DFT results

Q: What does LAK give for a (010)-oriented surface of SiO2 (silicon dioxide) (Cc) (13.1 Å film) (remark: doubtful: it includes the strain energy of another functional's geometry)?
A: The E_surf is 1.98 J/m2.
As measured, SiO2 (amorphous) has a mean surface energy of 0.259 J/m² (296 K, heat of solution).

Q: What does r²SCAN give for a (110)-oriented surface of chalcopyrite lithium indium telluride (9.2 Å film)?
A: The VBM depth below vacuum is 5.86 eV.

Q: What does PBE0@PBE give for a (11-20)-oriented surface of 2H-silicon carbide (P6_3mc) (6.2 Å film, hydrogen-capped)?
A: The computed lowest direct band-gap energy E_dir is 5.110 eV.
Experimentally, bulk SiC (3C, F-43m) has a smallest direct gap of 6.0 eV (298 K).

Task: estimate the GGA-PBE result for a (111)-oriented slab of Ti (titanium) (about 14 Å thick, with Mo for the outermost Ti).
Answer: average DOS within approximately ±0.2 eV of the Fermi level 1.569 states/eV per atom

Q: What does GGA-PBE give for ScAlO3 (scandium aluminate) (R-3c)?
A: The formation energy from the elements is -3.15 eV atom⁻¹.

Task: estimate the HSE06 result for a (001)-oriented surface of LuN (lutetium mononitride) (Fm-3m) (14.3 Å film).
Answer: VBM depth below vacuum 3.85 eV

Task: estimate the PBE+D3(BJ) result for Bi3Sb3Se4Te5 (Cm).
Answer: V/N 30.3 A^3/atom

Q: What does GGA-PBE give for ZnHgS2 (P-4m2) (remark: doubtful: it includes the strain energy of another functional's geometry)?
A: The mixing energy relative to ZnS and HgS in the F-43m structure is 22.98 meV/atom.

Q: What does GGA-PBE give for TiGeCSi (P3m1)?
A: The average DOS within approximately ±0.2 eV of the Fermi level is 0.133 states/eV per atom.

Q: What does r²SCAN give for arsenic replacing silicon in A15 trimolybdenum silicide (1 in 8)?
A: The ΔE_sub is 1.15 eV.

Q: What does GGA-PBEsol give for Al substituting for Sn in MoSnSi (P3212) (1 in 9)?
A: The ΔE_sub is -1.30 eV.

Q: What does GW (G0W0 from PBE) give for WO3 (R-3c)?
A: The computed E_g is 1.04 eV.
Experiment gives WO3 (P21/c) a band gap of 2.8 eV (n-type).

Task: estimate the GGA-PBEsol result for a (11-20)-oriented slab of HfSn (about 8 Å thick, with Rh for the outermost Hf).
Answer: average distance from each atom to its closest neighbor 2.765 angstrom and thickness between the outermost atoms 6.199 angstrom

Q: What does GGA-PBEsol give for RuCo2NiSi8 (Cmmm)?
A: The formation energy from the elements is -0.50 eV atom⁻¹.

Task: estimate the GGA-PBE result for the (10-10) surface of hexagonal diamond Si (P63/mmc) (6.6 Å film, hydrogen-capped).
Answer: E_vac − E_CBM 3.49 eV

Q: What does GGA-PBE give for a (10-10)-oriented surface of Pt2Al3 (P-3m1) (7.3 Å film)?
A: The work function φ is 4.69 eV.

Task: estimate the r²SCAN result for the neutral sulfur vacancy (site 4 of 5) in Hf2Sn2S7Se (Cm) (24-atom cell).
Answer: average outward displacement of the defect's nearest neighbors 0.229 angstrom and maximum change in position of a host atom 0.432 angstrom

Task: estimate the r²SCAN result for a (010)-oriented surface of RuVO4 (P2_1/c) (4.8 Å film).
Answer: average DOS within approximately ±0.2 eV of the Fermi level 0.707 states/eV per atom

Q: What does r2SCAN+D3(BJ) give for the neutral tantalum vacancy in BiTaS4 (Cm) (36-atom cell, from the pure elements)?
A: The E_f is 5.01 eV.

Task: estimate the LDA result for a neutral H interstitial in InGaS2 (P-6m2) (32-atom cell, from the pure elements) (remark: doubtful: it includes the strain energy of another functional's geometry).
Answer: E_f 1.01 eV

Q: What does HSE06@PBE give for a (10-10)-oriented surface of wurtzite zinc telluride (P6_3mc) (3.7 Å film)?
A: The computed E_g is 3.06 eV.
In experiments on ZnTe (P63mc), the band gap is 2.3 eV (nanostructure, micro-photoluminescence of single nanowires at room temperature).

Task: estimate the LDA result for rutile magnesium fluoride (remark: doubtful: it includes the strain energy of another functional's geometry).
Answer: formation energy from the elements -3.76 eV atom⁻¹
Experimentally, it has a formation enthalpy of -1102 kJ/mol (sellaite, 298 K).

Q: What does r²SCAN give for the (010) surface of W3MoSi8 (Cmmm) (11.8 Å film)?
A: The computed E_g is 0.00 eV.

Task: estimate the GGA-PBE result for the (100) surface of SrCu2O3 (Cmmm) (4.0 Å film).
Answer: E_vac − E_CBM 4.48 eV